Computed values

cubic ordered Ti0.5Hf0.5Zn2 [F-43m] by DFT (r2SCAN) -> total magnetic moment per atom 0.42 μB per atom
tetragonal TaCo2Ni [P4/mmm] by DFT (PBEsol) -> total magnetic moment per atom 0.19 μB per atom
tetragonal Sc2CrN3 [I4/mmm], constrained to the Sc2TiN3 lattice by DFT (r2SCAN) -> total magnetic moment per atom 0.50 μB per atom
tetragonal Ba2CuAuO4 [P4/mmm] by LAK -> total magnetic moment per atom 0.03 μB per atom
tetragonal Fe6ZnSi [P4/mmm] by PBEsol+SOC -> total magnetic moment per atom 1.58 μB per atom
cubic Fe3IrN [Pm-3m] by DFT (LDA) -> total magnetic moment per atom 1.53 μB per atom
monoclinic MgFe2O3 [C2/m], at 4.5 gigapascals by hybrid DFT (HSE06) (remark: not the ground state; doubtful) -> total magnetic moment per atom 0.00 μB per atom
rhombohedral FeCo4 [R-3m], constrained to the IrCo4 lattice by DFT (r2SCAN) -> total magnetic moment per atom 2.06 μB per atom; vs experiment: unstrained Fe0.2Co0.8 (alloy): saturation moment per atom = 1.95 μB
perovskite GdScO3, under uniaxial strain of -2% in the [001] direction by hybrid DFT (HSE06) -> total magnetic moment per atom 1.40 μB per atom
tetragonal Sr2Cu2CoO2S2 [I4/mmm] by DFT (PBEsol) -> total magnetic moment per atom 0.21 μB per atom
tetragonal Co3GeAl2 [P4/mmm] by rSCAN -> total magnetic moment per atom 0.27 μB per atom
cubic VRh [Pm-3m] by DFT (LDA) -> total magnetic moment per atom 0.70 μB per atom
CoAuNi [I4mm] by hybrid DFT (HSE06) (remark: doubtful: the cell isn't fully relaxed) -> total magnetic moment per atom 1.00 μB per atom
L12 Fe3Ga [Pm-3m] by vdW-DF-cx -> total magnetic moment per atom 1.71 μB per atom
FeB2 [P6/mmm] by rVV10 -> total magnetic moment per atom 0.23 μB per atom
rhombohedral PtNi [R-3m], (11-20) plane strained biaxially by +0.5% by r2SCAN+rVV10 -> total magnetic moment per atom 0.56 μB per atom; vs experiment: unstrained Ni0.5Pt0.5 (alloy, Fm-3m): saturation moment per atom = 0.22 μB (average moment per atom)
trigonal LiRuF6 [P312], (11-20) plane strained biaxially by +3% by DD-PBE0 -> total magnetic moment per atom 0.38 μB per atom
MnFe2Al3 [P4/mmm] by hybrid DFT (HSE06) (remark: doubtful: the cells may be in different spin or electronic states, so their differences needn't come from the stated change) -> total magnetic moment per atom 0.66 μB per atom
tetragonal Zr2MnFeRu4 [I4/mmm] by DFT (PBEsol) -> total magnetic moment per atom 0.90 μB per atom
Er2Ni2Al [Immm] by HISS -> total magnetic moment per atom 1.21 μB per atom
hexagonal TiCoGe [P-62m], under uniaxial strain of -3.6% in the [11-20] direction by DFT (r2SCAN) -> total magnetic moment per atom 0.16 μB per atom
orthorhombic Fe3Co2 [Fmmm] by LDA (VWN) -> total magnetic moment per atom 2.15 μB per atom
B19 TiAu martensite, (100) plane strained biaxially by -2% by TPSS -> total magnetic moment per atom 0.47 μB per atom
cubic NiV [Pm-3m] by DFT (LDA) -> total magnetic moment per atom 0.00 μB per atom